Computed values

| crystal | symmetry | system | experimental value | functional | remark | result |
|---|---|---|---|---|---|---|
| monoclinic ScIrO4 | P21/c | F interstitial defect | - | r²SCAN | - | binding energy of a single interstitial F atom 0.50 eV; partial atomic volume of a single added F atom 1.8 Å³; net spin moment change of the simulation cell after inserting one fluorine atom 1 μB |
| monoclinic Ca3PtSn3 | C2/m | - | - | r2SCAN+rVV10 | - | net magnetic moment μ 0.00 μB/atom |
| monoclinic TiSn9O20 | C2/m | - | - | HSE06 | - | HSE06 minimum same-k energy spacing from the lowest conduction band to the next near the conduction band minimum (up to 5 eV) 0.94 eV |
| rhombohedral BiAlO3 | - | interstitial Al | - | r2SCAN, against HSE06's band edges | - | defect donor level below the conduction band edge 0.26 eV; E_A − E_V 3.88 eV; deepest defect level measured from the nearest band edge 0.79 eV |
| tetragonal Ti8CO4 | P-4m2 | - | - | r2SCAN+rVV10 | - | formation energy -1.93 eV/atom |
| tetragonal Cs3Sr2Br7 | I4/mmm | - | - | r²SCAN | - | mean atomic volume 44.1 Å³ per atom |
| orthorhombic In3AsS2 | Immm | (011) surface plane | - | r²SCAN | - | electron work function 4.14 eV |
| monoclinic Ag8Hg4Ge3TaTe8S8 | C2 | - | - | r2SCAN+rVV10 | - | largest atomic magnetic moment 0.20 μB; magnetic polarization J 0.00 T; unsigned degree of spin polarisation at E_F 0.00 %; FM stabilisation energy against the most favourable competing order -10 meV per magnetic atom |
| tetragonal Be2GeSiN4 | I-4 | Si monovacancy | - | the study of a defect in HSE06 (with r2SCAN's lattice and size correction) | - | donor level below the CBM (HSE06) 2.65 eV; HSE06 acceptor ionisation energy of the defect, measured from the top of the valence band 2.88 eV; depth of the deepest CTL from the closest band edge (HSE06 hybrid functional) 2.08 eV |
| rhombohedral Ag3AsSe3 | R3c | (11-20) surface plane | - | PET-MAD | - | machine learning force field (MLFF) energy of nondissociative H2S adsorption at MLFF-relaxed geometries -0.73 eV |
| Hg11Cd12CoO24 | C2/m | - | - | r²SCAN | - | mean atomic volume 16.3 Å³ per atom |
| kesterite Na2ZnSnS4 | - | (100) surface plane | - | r²SCAN | - | surface energy 0.42 J/m^2 |
| monoclinic GeTeS | P21/c | - | - | DD-r2SCANH with spin-orbit coupling | - | E_g^dir − E_g (DD-r2SCANH) 0.22 eV |
| rhombohedral Zn4Se3S | R3m | - | - | G0W0@r2SCAN | - | calculated G₀W₀ gap 2.84 eV |
| triclinic In3AsSe6 | P-1 | - | - | r²SCAN | - | shear modulus of elasticity 7 GPa; Young's modulus E 20 GPa |
| triclinic Ca16Cr15VO48 | P-1 | - | - | r2SCAN+U | the magnetic order is undecided | net magnetic moment μ 0.04 μB/atom |
| hexagonal K2Ba2Te2O9 | P63/mmc | - | - | HSE06 | - | calculated band gap E_g 4.58 eV |
| tetragonal CaPrAlO4 | I4mm | - | - | HSE06 | 4f levels left out | calculated smallest direct band-gap energy E_g,dir 5.06 eV; calculated electronic band gap E_g with SOC included 4.50 eV |
| tetragonal pentaniobium trisilicide | I4/mcm | (112) surface plane | - | r²SCAN | - | surface energy 2.41 J/m^2 |
| hexagonal Mg3Au | P63/mmc | - | volume 19.72 Å³/atom (diffraction) | r²SCAN | - | mean atomic volume 20.1 Å³ per atom |
| rhombohedral Rb2TiTeO6 | R3 | - | - | HSE06 | - | calculated band gap E_g 3.91 eV |
| orthorhombic Ba8Zn15BeO24 | Fmm2 | (110) surface plane | - | r²SCAN | - | surface energy 1.01 J/m^2 |
| monoclinic In2ZrSe3 | P21/m | - | - | DD-r2SCANH with spin-orbit coupling | - | calculated band gap E_g 0.46 eV |
| cubic Rh2CrIn | Fm-3m | - | - | r²SCAN | - | mean atomic volume 15.2 Å³ per atom |
| triclinic Mg2Zr5O12 | P-1 | - | - | HSE06 | - | calculated smallest direct band-gap energy E_g,dir 5.72 eV |
| orthorhombic potassium chlorite | Cmcm | - | volume 18.07 Å³/atom (293 K, diffraction) | r²SCAN | - | mean atomic volume 17.9 Å³ per atom |
| cubic ZrNi4Sn | F-43m | - | - | r²SCAN | - | net magnetic moment μ 0.11 μB/atom |
| monoclinic iron(II) oxide | C2/c | double counting: following, kelvin: 600 | - | PBEsol+DMFT at 600 K, paramagnetic | - | gap in the paramagnetic DMFT spectral function 2.3 eV; largest long-lived local moment of the paramagnet along a single axis from dynamical mean-field theory 3.85 μB; largest unscreened (instantaneous) local moment along one axis within DMFT 3.87 μB |
| BaSr2RhO5 | Immm | (011) surface | - | r²SCAN | - | E_vac − E_VBM 2.54 eV |
| triclinic Pd4Ag7Au | P-1 | - | - | r2SCAN+rVV10 | - | net magnetic moment μ 0.00 μB/atom |
| cubic Sr3Ta4O12 | Im-3 | neutral O monovacancy, oxygen-rich environment | - | r²SCAN | - | E_form 6.99 eV |
| monoclinic BiSb15Br48 | Cm | (111) surface plane | - | r2SCAN+rVV10 | - | surface energy 0.16 J/m^2 |